First-principles data

Within PET-OMat-S+D3(BJ) (machine-learned potential), GeBiSe<sub>3</sub> [R-3] (in the unit cell of SiBiSe<sub>3</sub>) (remark: without LO-TO splitting) is found to have a top zone-centre optical mode of 308 cm^-1.
Within rVV10+SOC, VO2 [P63mc] is found to have a total magnetic moment per atom of 0.33 Bohr magnetons per atom.
MgCd<sub>2</sub>ZnTe<sub>4</sub> [Pmm2] was studied in PBEsol, where its volume equals 32.3 Å³ per atom.
Within PBEsol, In3Ga2As2Sb3 [R3m] is found to have an enthalpy of formation of -0.13 eV per atom.
Within PBEsol, ZrTiGe [P-62m] (remark: without LO-TO splitting) is found to have a top zone-centre optical mode of 309 cm^-1.
Within HSE06, In<sub>2</sub>Al<sub>2</sub>P<sub>3</sub>As [R3m] is found to have an a-axis lattice constant of 4.052 Å, a unit-cell parameter c of 39.88 Å, a ρ of 3.966 g/cm^3, a mean nearest-neighbour (NN) spacing of 2.443 Å, a shortest In nearest-neighbour distance of 2.514 Å and a first-shell In bond distance (max.) of 2.618 Å.
Ni<sub>3</sub>InSn<sub>2</sub> [R32] was studied in BEEF-vdW, where its average DOS within approximately ±0.4 eV of the Fermi level equals 0.550 states/eV per atom.
Within GFN1-xTB (tight binding), SnGeSi [C2/m] ((100) plane strained biaxially by -2.4%) is found to have an E<sub>strained</sub> − E<sub>unstrained</sub> of 10.75 meV/atom and a half-trace of the in-plane stress tensor (compression negative) of -2.629 GPa.
Within PET-OMat-S (machine-learned potential), tantalum hemicarbide [P-31m] is found to have a volume of 14.0 Å³ per atom. Experimentally, Ta2C (P-3m1) has a volume of 13.77 Å³/atom (293 K, diffraction).
NaZnP [P-6m2] was studied in r2SCAN (remark: doubtful), where its effective mass of electrons equals 0.41 mₑ.
V<sub>3</sub>Mn<sub>6</sub>AlGa<sub>2</sub> [Immm] was studied in LDA (remark: doubtful: it includes the strain energy of another functional's geometry), where its mixing energy relative to VMn<sub>2</sub>Ga and VMn<sub>2</sub>Al in the Fm-3m structure equals 0.396 meV/atom.
Within MS1, GeSi2 [P-3m1] (at 2 GPa) is found to have a volume of 20.4 Å³ per atom.
In<sub>3</sub>GaAsPSb<sub>2</sub> [Cm] was studied in LDA, where its volume equals 28.3 Å³ per atom.
Li<sub>2</sub>InGaSe<sub>4</sub> [I-4] was studied in LDA (remark: doubtful: it includes the strain energy of another functional's geometry), where its enthalpy of formation equals -0.86 eV per atom.
Au5Cu4 [I4/mmm] was studied in r2SCAN, where its volume equals 15.0 Å³ per atom.
Within mTASK, lithium hexafluoroantimonate [Fm-3m] is found to have an effective mass of electrons of 1.98 mₑ.